Computed values

According to HSE06+D3, GaS (R$\bar{3}$m) (at 4 gigapascals) has a theoretical direct band gap of 2.797 eV and a hole effective mass m$_h$* harmonically averaged over directions of 0.380 m₀. Experimentally, GaS (3-layer polytype, R-3m) has a band gap of 2.55 eV (film, room-temperature photoluminescence). At the optB88-vdW level, Ti$_2$Fe (I4/mmm) ((110) in-plane biaxial strain of +0.5%) shows a theoretical band-gap energy of 0.00 eV. At the DFT (r2SCAN) level, NbNi$_2$ (Fd$\bar{3}$m) ((001) in-plane biaxial strain of +1.6%) shows a theoretical band-gap energy of 0.00 eV. According to DFT (PBEsol), CrRuFe$_2$ (P4/mmm) (remark: doubtful) has an atomic orbital magnetic moment (most magnetic element) of 0.038 μB. According to MS2, In$_2$Al$_3$As$_4$Sb (Imm2) has a theoretical direct band gap of 1.156 eV. At the EAM (force field) level, Pd$_6$NiAg (P4/mmm) (uniaxial [001] strain of -0.5%) shows a ΔE vs. the undeformed cell of 0.084 meV atom⁻¹ and a uniaxial stress (tension positive) of -0.365 GPa. According to rSCAN, RhSb$_3$Se$_3$S$_5$ (Cm) (remark: doubtful: it includes the strain energy of another functional's geometry) has an enthalpy of formation of -0.28 eV atom⁻¹. According to EAM (force field), Pt$_3$Co$_3$Ni$_4$ (P3m1) has a lowest optical-branch frequency at the BZ center (negative for an imaginary mode) of 29.40 cm-1. According to SevenNet-l3i5 (machine-learned potential), CaRhPtSi$_2$ (I$\bar{4}$m2) has a single-crystal elastic constant C44 of 42.40 GPa, a Poisson's ratio (Voigt–Reuss–Hill average) of 0.356, a longitudinal sound velocity v$_l$ (polycrystalline) of 4.761 km/s, an aggregate shear-wave velocity V$_S$ of 2.251 km/s and a Debye temperature (elastic) of 291.7 K. At the MVS level, Ba5Sb2OS (P4/mmm) shows an electron band mass of 0.30 m₀. At the r2SCAN+D3(BJ) level, AsSe (F$\bar{4}$3m) (at 4.5 gigapascals) shows a mass per unit volume of 4.757 g cm⁻³, a mean nearest-neighbour distance of 2.594 Å and a closest interatomic contact involving arsenic of 2.594 Å. Measurements on AsSe (monoclinic, P21/c) at ambient pressure find a density of 4.811 g/cm³. According to DFT (PBEsol), Zn$_4$InAlO$_7$ (P6$_3$/mmc) has an electron band mass of 0.22 m₀. According to DFT (r2SCAN), FeNiF$_6$ (R$\bar{3}$) has an enthalpy of formation of -2.24 eV atom⁻¹. At the HSE06+D3 level, Li$_2$TeCl$_6$ (P$\bar{3}$1m) (uniaxial [1$\bar{1}$00] strain of +3%) shows a lattice parameter a of 6.547 Å, a cell parameter along the c axis of 6.026 Å, a mass per unit volume of 2.680 g cm⁻³, a mean nearest-neighbour distance of 2.537 Å, a minimum distance from Li to its nearest neighbors of 2.539 Å and a maximum distance from Li to its first-shell neighbors of 2.616 Å. At the hybrid DFT (HSE06) level, Co5NiGe4 (Pm) (remark: doubtful) shows an enthalpy of formation of -0.12 eV atom⁻¹. According to r2SCAN+D3(BJ), C8H20Cu2I2N4S4 (P-1) (at 0.5 GPa) (remark: doubtful: the k-points may have missed a band edge, or a crossing of bands) has an electron band mass of 6.79 m₀. At the PET-MAD-S 1.6 (machine-learned potential) level, Nb2PdSe4 (C2/m) shows a G$_H$ of 29.34 GPa, a VRH Young's modulus of 78.43 GPa, a Poisson's ratio (Voigt–Reuss–Hill average) of 0.337, a longitudinal sound velocity v$_l$ (polycrystalline) of 4.072 km/s, an aggregate shear-wave velocity V$_S$ of 2.021 km/s and a Debye temperature (elastic) of 248.4 K. According to DFT (PBEsol), IrGe (Pnma) (shear strain of +1.8% between the [100] and [001] directions) has a D(E) averaged from about 0.2 eV below to about 0.2 eV above E$_F$ of 0.562 states/eV per atom, a ΔE vs. the undeformed cell of 1.237 meV atom⁻¹ and a shear stress of 1.370 GPa. According to DFT (PBEsol), CoCu$_3$ (Pmmn) (remark: not the ground state) has a D(E) averaged from about 0.2 eV below to about 0.2 eV above E$_F$ of 1.396 states/eV per atom, a spin polarization near E$_F$ of -76.58 % and a largest local magnetic moment (spin contribution) of 1.440 μB. According to hybrid DFT (HSE06), Cu$_3$Pt$_2$Ni (P3m1) has an enthalpy of formation of -0.14 eV atom⁻¹. According to DFT (PBEsol), CsBrCl$_2$ (P6$_3$/mmc) (under biaxial strain of +3% in the (0001) plane, other dimensions fixed) (remark: doubtful) has a hole effective mass m$_h$* harmonically averaged over directions of 2.357 m₀. According to DFT (r2SCAN), Zr12Al5TlN6 (P-62m) has a mass per unit volume of 6.323 g cm⁻³, a mean nearest-neighbour distance of 2.446 Å, a lattice parameter a of 5.634 Å, a cell parameter along the c axis of 14.50 Å and an average of the 12 shortest interatomic distances from the Tl site of 3.151 Å. According to hybrid DFT (HSE06), BaSrGeS$_4$ (P2$_1$/m) has an enthalpy of formation of -1.59 eV atom⁻¹. At the HSE06+D3(BJ) level, C2H9N4O4As (Cc) (at 0.5 GPa) shows a theoretical band-gap energy of 6.45 eV. According to r2SCAN+rVV10, CaMgCo$_4$ (F$\bar{4}$3m) has a net spin moment of 0.98 μ_B/atom. According to DFT-LDA, HfSeBr$_2$ (R3m) (remark: doubtful: it relaxed to a cell whose proportions differ from the given one's by over 8%; without LO-TO splitting) has a highest optical phonon frequency at Γ of 298 cm-1. According to PET-OMat-S (machine-learned potential), Mn4Bi3 (C2/m) has an enthalpy of formation of 0.27 eV atom⁻¹. According to rVV10, Cr$_2$OTeI$_2$ (Pmmn) (at 1 gigapascals) has a D(E) averaged from about 0.4 eV below to about 0.4 eV above E$_F$ of 0.862 states/eV per atom and a spin polarization near E$_F$ of 18.47 %. According to PET-OMat-S (machine-learned potential), CoNiCuAl$_2$ (P3m1) (at 12 gigapascals) has a V/N of 12.3 Å³ per atom. At the DFT (r2SCAN) level, Cu3PSe4 (Pmn21) (+1% uniaxial strain along [100]) shows a maximum distance from P to its first-shell neighbors of 2.286 Å and a mean ε$_{trans}$ of -0.277 %. At the DFT (r2SCAN) level, CrAs (I4$_1$md) (remark: doubtful: two programs disagree under PBEsol) shows an optical constant k at λ = 589 nm of 2.151. According to PBEsol+SOC, MnLi$_2$SiTe$_4$ (I$\bar{4}$2m) has a net spin moment of 0.62 μ_B/atom.